Calculated properties

crystal & space group & case & method & calculated band gap [eV] & experiment \\
\hline
As2Se3 & P-3m1 & +1.6% biaxial strain in the (0001) plane & r²SCAN+D3(BJ) & 0.53 & unstrained As2Se3 (amorphous): optical gap = 1.75 eV (approximate) \\
V2MoO8 & Cmm2 & - & PBEsol & 0.83 & - \\
N1 Ti1 V2 & P4/nmm & - & HSE06 & 0.00 & - \\
Cu2 O3 & Fdd2 & - & HSE06 & 1.43 & - \\
Ag2 Cu1 Ta1 Te4 & P-42m & pressurized to 1.5 GPa & r2SCAN & 1.28 & - \\
Hf1 Pt1 S4 & P-3m1 & biaxially strained by +1% in the (0001) plane & Hartree-Fock & 7.34 & - \\
Y2IrAgC & P4/mmm & - & HSE06 & 0.00 & - \\
Bi1 Li2 Rb1 & R-3m & - & sX-LDA & 0.30 & - \\
Co1 Si2 & I4/mcm & - & MS2 & 0.00 & - \\
ZrTiPdPtSi2 & I212121 & - & HSE06 & 1.35 & - \\
β-SrGeP$_{2}$O$_{8}$ & - & ε_[010] = -1%, uniaxial & optB88-vdW & 4.62 & - \\
Zr3C & R-3c & - & PBEsol & 0.00 & - \\
Hf1 Ta4 Ti1 & F-43m & - & HSE06 & 0.00 & - \\
FeCoB2 & Imm2 & - & HSE06 & 0.00 & - \\
cotunnite-type CaCl2 & Pnma & - & HISS & 7.35 & CaCl2 (Pnnm): band gap = 10.5 eV (single crystal, XPS and quantum yield) \\
Ir1 Li1 Si1 Zr1 & F-43m & - & LDA & 1.36 & - \\
Ag1 I2 Tl1 & I4/mcm & pressurized to 3 GPa & HSE06 & 1.80 & - \\
Na2MgSnSe4 & I-4 & at 1.5 GPa & PBEsol & 1.54 & - \\
Cd4 Mg1 O5 & I-4 & ε_[001] = -1.5%, uniaxial & PBEsol+D3(BJ) & 0.24 & - \\
YSH & P63/mmc & -2% biaxial strain in the (11-20) plane & SCAN0 & 3.77 & - \\
CaAl2Si2-type BaCd$_{2}$As$_{2}$ & P-3m1 & pressurized to 2 GPa & HSE06 & 1.08 & BaCd2As2 (P-3m1) at ambient pressure: band gap = 0.73 eV (powder, photoluminescence) \\
rutile MgF$_{2}$ & - & applied [001]–[110] shear of +3% & HSE06@PBE & 9.33 & unstrained MgF2 (P42/mnm): band gap = 12.0 eV \\
O4 Si3 & P2$_{1}$/c & - & optB86b-vdW & 0.60 & - \\
Cd4 Mg3 Se2 Te5 & R3m & lattice fixed to that of Hg$_{4}$Mg$_{3}$Se$_{2}$Te$_{5}$ & HSE06 & 1.48 & - \\
Cd1 Ge1 Na2 Se4 & I-42m & - & LDA & 1.17 & - \\
orthorhombic RuB$_{2}$ & - & applied [001]–[100] shear of +0.75% & MS2 & 0.00 & unstrained RuB2 (orthorhombic layered, puckered boron honeycomb, Pmmn): band gap = 0 eV (metallic, no gap) \\
θ-Al$_{2}$O$_{3}$ & - & biaxially strained by -1% in the (001) plane & LDA & 4.88 & unstrained Al2O3 (θ, C2/m): band gap = 7.4 eV \\
B2 Rh3 Y1 & P6/mmm & - & HSE06 & 0.00 & - \\
elpasolite Cs$_{2}$AgSbCl$_{6}$ & - & - & LDA & 1.14 & - \\
Ga2AlBP4 & R3m & -2.25% biaxial strain in the (11-20) plane & r2SCAN & 0.97 & - \\
Ca1 Hf2 O6 Pb1 & Imm2 & biaxially strained by +3% in the (100) plane, cell otherwise fixed & B1WC & 4.41 & - \\
C3 Ge2 Si3 & P3m1 & applied [11-20]–[1-100] shear of +1.5% & AM05 & 0.00 & - \\